DFT results

When unstrained MgSiN2 (Pna21) is measured, the thermal conductivity is 21.9 W/(m K) (ceramic), the thermal conductivity is 23 W/(m K) (ceramic, 300 K) and the thermal conductivity is 23 W/(m K) (polycrystal, 300 K). When chalcopyrite magnesium silicon nitride (I-42d, no. 122) (under uniaxial strain of +3% in the [110] direction) is calculated with DFT-r2SCAN, the lowest optical phonon at the zone centre (negative if imaginary) is 283.4 cm⁻¹, the mean lattice thermal conductivity at 300 K is 55.28 W/(m K), the lattice thermal conductivity across the c axis at 300 K is 58.70 W/(m K), the lattice thermal conductivity along the c axis at 300 K is 48.42 W/(m K) and the mean lattice thermal conductivity at 300 K with a single isotope of each element is 58.43 W/(m K).
When AgCdAlTe3 (Cm, no. 8) is calculated with DFT-r2SCAN, the formation energy is -0.46 eV/atom.
When SrMgAsH (P3m1, no. 156) is calculated with DFT (LDA) (remark: doubtful: it relaxed to a cell whose proportions differ from the given one's by over 8%), the computed smallest direct gap is 1.881 eV.
When Mg2Hg2ZnS5 (R3m) (-0.75% biaxial strain in the (11-20) plane) is calculated with DFT-PBEsol, the lowest optical phonon at the zone centre (negative if imaginary) is 20.70 cm⁻¹.
We ran DFT (LDA) on LiBiS2 (R-3m, no. 166) and found that its volume is 20.2 Å³/atom.
We ran SevenNet-l3i5 (machine-learned potential) on Tl3IBr2 (Immm, no. 71) and found that its bulk modulus is 19 GPa.
When Rb3RhH6 (Fm-3m) (-2.4% uniaxial strain along [110], other dimensions held) is calculated with DFT-r2SCAN, the lowest optical phonon at the zone centre (negative if imaginary) is 78.90 cm⁻¹, the mean electronic relative permittivity is 3.246 and the long-wavelength refractive index (mean over directions) is 1.802.
When La2W4PbSiGe2C2 (I4mm) is calculated with MACE-MPA-0 (machine-learned potential), the elastic Debye temperature is 307.6 K.
When W2MoCr (Fm-3m, no. 225) is calculated with DFT-PBEsol (remark: without LO-TO splitting), the highest zone-center phonon is 274 cm-1.
When Na2AuCuSe2 (C2/m, no. 12) is calculated with DFT-r2SCAN, the formation energy is -0.67 eV/atom.
When AlGaO2 (Cc, no. 9) is calculated with B3LYP, the computed band gap is 4.08 eV.
When ditungsten nitride (P6_3/mmc, no. 194) is calculated with DFT-r2SCAN (remark: without LO-TO splitting), the highest zone-center phonon is 575 cm-1.
We ran MACE-MPA-0 (machine-learned potential) on Cd2Sc2O5 (R3m, no. 160) and found that its formation energy is -2.47 eV/atom.
We ran DFT-r2SCAN on Sn3Si7 (I-4m2) (-1.5% uniaxial strain along [110]) and found that its volume is 23.9 Å³/atom.
We ran BLYP on Li4Se3S (P3m1) and found that its volume is 20.3 Å³/atom.
We ran DFT-r2SCAN on MgHgS2 (I4_1/amd, no. 141) and found that its volume is 19.7 Å³/atom.
We ran Stillinger-Weber (force field) on CdHgSTe (R3m) (-3.6% biaxial strain in the (10-10) plane) and found that its volume is 27.9 Å³/atom.
When YNbN2 (P63/mmc) (+4.5% biaxial strain in the (0001) plane) is calculated with mBEEF, the volume is 12.9 Å³/atom.
We ran DFT-r2SCAN on CaZrIr2 (P4/mmm) and found that its lattice constant a is 3.240 Å, its lattice constant c is 7.168 Å, its density is 11.38 g/cm³ and its mean distance to the nearest neighbour is 2.844 Å.
We ran DFT-PBEsol on CdZnAlIn3O8 (R3m, no. 160) (remark: doubtful: the cell and its end members may not have kept one structure) and found that its energy of mixing from CdZnIn4O8 and CdZnAl4O8 in the R3m structure is 61.86 meV/atom.
When ZnIn3BiTe4 (P1, no. 1) is calculated with DFT-HSE06, the computed smallest direct gap is 1.225 eV.
We ran r2SCAN+D4 on Cs3K2AgSb2 (R-3m) (remark: without LO-TO splitting) and found that its highest zone-center phonon is 180 cm-1.
We ran MACE-MPA-0 (machine-learned potential) on W2Ni (Cmmm, no. 65) (at the lattice parameters of W2Mo) (remark: without LO-TO splitting) and found that its highest zone-center phonon is 178 cm-1.
In the lab, unstrained TaS2 (Fmm2) shows a volume of 35.06 Å³/atom (diffraction). When 1T-TaS2 (P-3m1) (+3.6% uniaxial strain along [11-20]) is calculated with rVV10, the volume is 20.3 Å³/atom.